Computed values

- MnTiO$_{3}$ (space group #161), -2.25% (0001) biaxial strain: DFT-LDA net magnetic moment μ 0.00 μ_B/atom
- CrFe$_{3}$ (space group #166): vdW-DF (remark: not the ground state; doubtful) net magnetic moment μ 0.92 μ_B/atom
- CrAlF5 (space group Immm): DFT-LDA net magnetic moment μ 0.57 μ_B/atom
- MnTe (space group P63/mmc), +1.5% biaxial strain in the (11-20) plane: WC+SOC net magnetic moment μ 0.00 μ_B/atom
- MnS (space group R-3m): r2SCAN+rVV10 net magnetic moment μ 0.00 μ_B/atom
- Mn3PtN (space group R-3m), at 8 GPa: GGA-PBEsol net magnetic moment μ 0.00 μ_B/atom
- TiBiFe2O6 (titanium bismuth iron oxide) (space group R3), +1.12% shear strain between [11-20] and [0001]: GGA-PBE (remark: not the ground state) net magnetic moment μ 0.90 μ_B/atom
- BaTi$_{3}$O$_{6}$ (space group #123): PW91 net magnetic moment μ 0.17 μ_B/atom
- VO$_{2}$(R), uniaxial strain ε = -1.5% along [001]: GGA-PBEsol net magnetic moment μ 0.32 μ_B/atom
- NaFeO$_{2}$ (space group #12), +1% (100) biaxial strain: HSE06 hybrid DFT net magnetic moment μ 0.00 μ_B/atom [measured: unstrained NaFeO2 (R-3m): saturation moment per atom = 1.25 μB (in a saturating field, pulsed-field magnetization to 25 T)]
- L12 Ni$_{3}$Al: GGA-PBE net magnetic moment μ 0.17 μ_B/atom [measured: saturation moment per atom = 0.0563 μB (magnetization measurement)]
- NiHgO$_{4}$ (space group #38): GGA-PBEsol net magnetic moment μ 0.03 μ_B/atom
- Li$_{2}$MnSiO$_{4}$ (space group #42): GGA-PBEsol net magnetic moment μ 0.00 μ_B/atom
- La$_{2}$FeAlO$_{6}$ (space group #123): LAK net magnetic moment μ 0.47 μ_B/atom
- Ta$_{4}$CoP (space group #124): GGA-PBE net magnetic moment μ 0.00 μ_B/atom
- BaCaVO$_{4}$ (space group #107), in the SrCaVO$_{4}$ lattice: GGA-PBE net magnetic moment μ 0.12 μ_B/atom